With SevenNet-l3i5 (machine-learned potential), we obtain for orthorhombic calcium zirconate (Pnma, orthorhombic) an atomic volume of 13.3 Å^3/atom. In experiments on it, the volume is 12.87 Å³/atom (diffraction).

Calculations on trigonal Sc3Ga5BAl3N12 (P31m, trigonal) with MACE-MPA-0 (machine-learned potential) yield an atomic volume of 11.5 Å^3/atom.

Calculations on trigonal NbTa5Co2S12 (P321, trigonal) with DFT-PBEsol yield an atomic volume of 16.0 Å^3/atom.

With DFT-PBE, we obtain for trigonal Al3GaIn2P6 (P31m, trigonal) an atomic volume of 22.6 Å^3/atom.

Calculations on rutile SnO2 (P42/mnm) with DFT-PBEsol yield an atomic volume of 12.1 Å^3/atom. Experiment gives it a volume of 11.91 Å³/atom (diffraction).

Calculations on rhombohedral BaTiO3 (R3m) with DFT-PBE yield an atomic volume of 13.5 Å^3/atom. In the lab, it shows a volume of 12.84 Å³/atom (diffraction).

With DFT-PBEsol, we obtain for alpha-cristobalite-like carbon dioxide (P41212, tetragonal) an atomic volume of 7.6 Å^3/atom. When CO2 (Pa-3) is measured, the volume is 14.82 Å³/atom (150 K, diffraction).

With DFT-PBEsol, we obtain for monoclinic Sn2Ge2TeSe3 (Cm, monoclinic) an atomic volume of 25.2 Å^3/atom.

With DFT-PBEsol, we obtain for orthorhombic Zn3MgO4 (Amm2, orthorhombic) an atomic volume of 12.4 Å^3/atom.

Calculations on CdHgTe2 (P-4m2) with DFT (LDA) yield an atomic volume of 32.9 Å^3/atom.

With DFT (r2SCAN), we obtain for 2H-silicon carbide an atomic volume of 10.3 Å^3/atom. Measurements on SiC (P63mc) find a volume of 10.34 Å³/atom (diffraction).

With DFT-PBEsol, we obtain for half-Heusler PbAuY an atomic volume of 25.4 Å^3/atom. As measured, it has a volume of 25.39 Å³/atom (diffraction).

With DFT (LDA), we obtain for PtSSe (P21/m) an atomic volume of 18.3 Å^3/atom.

Calculations on K2MoCl6 (Fm-3m) with DFT-PBEsol yield an atomic volume of 25.6 Å^3/atom. In the lab, K2MoCl6 (Fm-3m) shows a volume of 26.55 Å³/atom (diffraction).

With PET-MAD-S 1.6 (machine-learned potential), we obtain for monoclinic ReRbN2F2 (C2/c, monoclinic) an atomic volume of 17.4 Å^3/atom.

Calculations on tetragonal lanthanum titanium trioxide (LaTiO3) (I4/mcm, tetragonal) with DFT-PBEsol yield an atomic volume of 11.9 Å^3/atom. Measurements on LaTiO3 (Pm-3m) find a volume of 12.05 Å³/atom (diffraction).